## InAl$_{2}$GaO$_{6}$ (R3, rhombohedral)
DFT-PBEsol results
lattice parameter a: 5.031 Å
c-axis length: 13.42 Å
mass per unit volume: 5.663 g/cm3
average nearest-neighbour interatomic distance: 1.922 Å

## InGaAl2S6 (P-3m1)
DFT-PBEsol results
mean atomic volume: 19.6 A^3/atom

## NbSi$_{2}$C$_{3}$ (I-4m2, tetragonal)
DFT-PBE results
DOS near E$_{F}$ (about ±0.2 eV): 0.437 states/eV per atom

## TiGeSi (F222, orthorhombic), -3% axial strain along [001] at fixed cross-section
DFT-PBE results
average nearest-neighbour interatomic distance: 2.543 Å
shortest Ti–neighbor distance in the first coordination shell: 2.541 Å
maximum distance from Ti to its first-shell neighbors: 2.848 Å

## InGa$_{5}$As$_{3}$Bi$_{3}$ (P3m1, trigonal)
DFT-r2SCAN results
remark: doubtful: it includes the strain energy of another functional's geometry
formation energy per atom: -0.16 eV per atom

## rock-salt NaF, +1.5% (111) biaxial strain
HSEsol results
theoretical direct band gap: 8.237 eV
experiment: unstrained NaF (Fm-3m): band gap 11.5 eV

## umangite (Cu$_{3}$Se$_{2}$), -1% (001) biaxial strain
DFT-r2SCAN results
lattice parameter a: 6.268 Å
c-axis length: 4.378 Å
mass per unit volume: 6.731 g/cm3
average nearest-neighbour interatomic distance: 2.437 Å
shortest Cu–neighbor distance in the first coordination shell: 2.419 Å
maximum distance from Cu to its first-shell neighbors: 2.618 Å
experiment: unstrained Cu3Se2 (umangite, P-421m): density 6.604 g/cm³ (X-ray density); unstrained Cu3Se2 (umangite, tetragonal, P-421m): a = 6.402, c = 4.276 Å

## NiSi$_{2}$ (Fm-3m, cubic)
r²SCAN+rVV10 results
compression modulus: 166 GPa

## NbWS2Se2 (P3m1), -2.4% biaxial strain in the (0001) plane
PBE+D3(BJ) results
lattice parameter a: 3.207 Å
c-axis length: 12.40 Å
mass per unit volume: 7.501 g/cm3
average nearest-neighbour interatomic distance: 2.464 Å
shortest Se–neighbor distance in the first coordination shell: 2.531 Å
maximum distance from Se to its first-shell neighbors: 2.568 Å

## hcp Mg
RPBE results
mean atomic volume: 23.6 A^3/atom
experiment: volume 23.24 Å³/atom (diffraction)

## Ba2NbPbO6 (P4/mmm), at 2.5 GPa
DFT (LDA) results
mean atomic volume: 14.7 A^3/atom

## AuMn (Pm-3m), on the lattice of VMn
DFT (LDA) results
density of states at the Fermi level: 1.460 states/eV per atom
avg. Fermi velocity v$_{F}$: 3.523 10⁵ m/s
spin polarization near the Fermi level: -18.22 %
largest local magnetic moment (spin contribution): 2.073 μB
experiment: unstrained AuMn (distorted CsCl type, P4/mmm): ordered moment 3.5 μB (for Mn)